First-principles data

Crystal; Space group; Case; Theory; Result; experiment
C1 N7 Ta8; Fm-3m, cubic; -; DFT-r2SCAN; volume 11 Å³/atom; -
C6 Cs4 N6 Ru1; C2/m, monoclinic; -; r2SCAN+rVV10; magnetic moment 0.0 μB/atom; -
LiGa2; P63/mmc; -; DFT-r2SCAN; formation energy -0.3 eV/atom; -
O3 Sc2; R-3c, rhombohedral; -; DFT-r2SCAN; volume 12 Å³/atom; O3 Sc2 (Ia-3): volume = 11.96 Å³/atom (diffraction)
I1 Sb1 Te1; Pnma, orthorhombic; (101) face; r2SCAN+D4; ionization potential 5.7 eV; -
Al1 Cu3 S4; I-42m, tetragonal; -; DFT-r2SCAN; magnetic moment 0.0 μB/atom; -
O5 Tl3 V1; P4/nmm, tetragonal; -; r2SCAN+U; "density 7.81 g/cm³; energy above competing phases 121 meV/atom"; -
Ag2 Fe1 Mn2; P4/nmm, tetragonal; -; r2SCAN, from the Fermi surface; mean plasma frequency 3.73 eV; -
B5 Sc3 Zn1; P-3m1, trigonal; -; DFT-r2SCAN; "density 4.10 g/cm³; cohesive energy 5.71 eV/atom; states at Fermi level 0.345 per eV per atom"; -
Hf4 N5; I4/m, tetragonal; -; DFT-r2SCAN; bulk modulus 228 GPa; -
La3Tl; Pm-3m; -; r2SCAN+rVV10; "shear modulus 22 GPa; Young's modulus 56 GPa"; -
Bi1 La3 S6; R-3, rhombohedral; -; DFT-HSE06; calculated band gap 3.1 eV; -
O3 Rb1 Tl1 V1; P21/m, monoclinic; -; r2SCAN+U; bulk modulus 31 GPa; -
Co7 Fe8 Ni1; P4/mmm, tetragonal; -; DFT-r2SCAN; "density 8.33 g/cm³; energy above competing phases 21 meV/atom; cohesive energy 4.88 eV/atom; states at Fermi level 0.53 per eV per atom"; -
Pb1 Se4; P21, monoclinic; -; DEVSIM and ngspice, from AMSET on HSE06's bands; "delay of one stage of the ring 6.0 ps; energy that one stage of the ring takes in a cycle 2.60 fJ"; -
H4 Hg2 Sr3; I4/mmm, tetragonal; (103) face; DFT-r2SCAN; work function 3.0 eV; -
SiO(SeO3); P21/c; -; derived from HSE06, and from the Bethe-Salpeter equation (on r2SCAN's bands, from G0W0's gap), with any spin-orbit correction; photon energy of the first bright exciton, with its try's spin-orbit shift 4.88 eV; -
B3 Bi1 C3 Pd1 Sc2; P3, trigonal; -; DFT-r2SCAN; "density 5.72 g/cm³; energy above competing phases 123 meV/atom; cohesive energy 6.04 eV/atom"; -
Se2 Te1 Zr1; Pmn21, orthorhombic; carriers: both; HSE06 with spin-orbit coupling where it matters, averaged at 300 K; mean hole mass in HSE06 0.54 mₑ; -
Cd1 Te2; Pa-3, cubic; (100) face; r2SCAN+rVV10; surface energy 0.3 J/m2; -
Ba2Ti2Fe2As4O; I4/mmm; -; r2SCAN, with a whole hole; cross-section at the first peak of the O K edge with a whole hole 1.035 Mb; -
N7 Si2 Ti4; P-3m1, trigonal; -; DFT-PBEsol; volume 10 Å³/atom; -
Ag2 Mo3 Te6; P-31m, trigonal; -; r2SCAN+rVV10, with independent particles; "film's extinction coefficient k at 365 nm 2.16; film's refractive index n at 365 nm 3.65"; -
Ac2 Cu2 O5; Ima2, orthorhombic; -; r2SCAN+U; "shear modulus 57 GPa; Young's modulus 152 GPa"; -